DFT results

At the GGA-PBE level, the FeCoMn2(1 1 0) surface (No. 216) (4.0 Å film) shows a total magnetic moment per atom of 2.9 μ_B/atom.

According to optB86b-vdW, a neutral N vacancy in Ta3CN2 (R32) (24-atom cell, from the pure elements) (remark: doubtful: it includes the strain energy of another functional's geometry) has an energy of formation of 4.2 eV.

According to rev-vdW-DF2, the (001) surface of delta′-Ti2N (I41/amd) (8.8 Å film) has a calculated band-gap energy of 0.0 eV.

At the WC level, the (010) surface of ZrTiO4 (P21/m) (3.6 Å film) shows an IP of 7.6 eV.

At the DFT-LDA level, the (110) surface of MgV2O6 (C2/m) (12.7 Å film) shows an EA of 5.1 eV.

Measurements on CdTe (F-43m) find an electron affinity of 4.28 eV. At the BLYP level, the (11-20) surface of wurtzite CdTe (P63mc) (11.7 Å film) shows an EA of 3.8 eV.

According to GGA-PBE, the ZnSiN2(11-20) surface (No. 156) (9.1 Å film) (remark: doubtful: it includes the strain energy of another functional's geometry) has a γ_surf of 0.9 J m⁻².

According to r²SCAN, a Lu-on-Sr substitution (LuSr) in fluorite-type SrCl2 (No. 225) (1 in 16) has a substitution energy of 3.7 eV.

At the GGA-PBE level, the rock-salt ScSb(0 0 1) surface (No. 225) (5.9 Å film) shows a γ_surf of 0.5 J m⁻².

At the DFT-LDA level, a nanosheet of SnPtS4 (No. 12) (3 layers) shows an IP of 6.2 eV.

In experiments on unstrained Se (P3121), a = 4.364 Å (300 K). According to GGA-PBEsol, Se (No. 152) (under -2.25% of biaxial strain in the (0001) plane) has a lattice parameter along the a axis of 3.974 angstrom and a cell parameter along the c axis of 5.171 angstrom.

According to GGA-PBEsol, the LiAg2Cd(1 1 0) surface (No. 225) (6.9 Å film) (remark: doubtful) has a density of electronic states g(E) within roughly 0.2 eV on either side of the Fermi level of 0.381 states/eV per atom.

When bulk GeO2 (rutile, P42/mnm) is measured, the band gap is 4.68 eV (10 K, optical absorption). According to GGA-PBEsol, the alpha-PbO2-type GeO2(0 0 1) surface (9.7 Å film) has a calculated Eg (direct) of 2.207 eV.

According to optB88-vdW, NbWMo2S8 (P-6m2) (remark: doubtful: the cell and its end members may not have kept one structure) has a mixing energy relative to WMoS4 and NbMoS4 in the P-6m2 structure of 4.216 meV atom⁻¹.

According to GGA-PBE, the Fe2GeSi(1 0 0) surface (No. 4) (13.7 Å film) has a workfunction of 4.4 eV.

At the r²SCAN level, the antifluorite K2O(1 1 0) surface (11.2 Å film) shows a calculated Eg (direct) of 1.506 eV.

According to GGA-PBEsol, the Ag2InSn(0 1 0) surface (No. 11) (9.8 Å film) has a calculated band-gap energy of 0.0 eV.

At the GGA-PBE level, the Rb4IrAuC4(11-20) surface (No. 164) (5.5 Å film) shows a γ_surf of 0.2 J m⁻².

At the r²SCAN level, the (100) surface of In4GaTe5 (C2/m) (12.4 Å film) shows a workfunction of 4.4 eV.

As measured, PdSi (Pnma) has a formation enthalpy of -54 kJ/mol. According to optB88-vdW, PdSi (No. 198) (remark: doubtful: it includes the strain energy of another functional's geometry) has an E_f of -0.2 eV atom⁻¹.

At the DFT-LDA level, the diamond cubic Si(1 1 1) surface (No. 227) (15.7 Å film, hydrogen-capped) shows an IP of 4.8 eV.

At the PBE+D3(BJ) level, a nanosheet of InGaSeTe (No. 160) (1 layer) shows an E_f of -0.3 eV atom⁻¹.

At the DFT-LDA level, 1T-TiTe2 (P-3m1) shows a density of electronic states g(E) within roughly 0.2 eV on either side of the Fermi level of 0.466 states/eV per atom and a Fermi-surface average of vF of 4.617 10⁵ m/s.

At the r2SCAN+rVV10 level, the SnGeSeTe(11-20) surface (No. 160) (8.4 Å film) (remark: doubtful: it includes the strain energy of another functional's geometry) shows a γ_surf of 0.4 J m⁻².